Simulation summary

compound  space group  system  method  average volume per atom [A^3/atom]  measured
MgAg$_{2}$SiS$_{2}$TeSe  Cc  -  r2SCAN  26.2  -
AgGaTe$_{2}$  I-42d  uniaxial strain ∥ [110]: +0.5%  HSE06  30.9  unstrained AgGaTe2 (I-42d): volume = 29.51 Å³/atom (diffraction)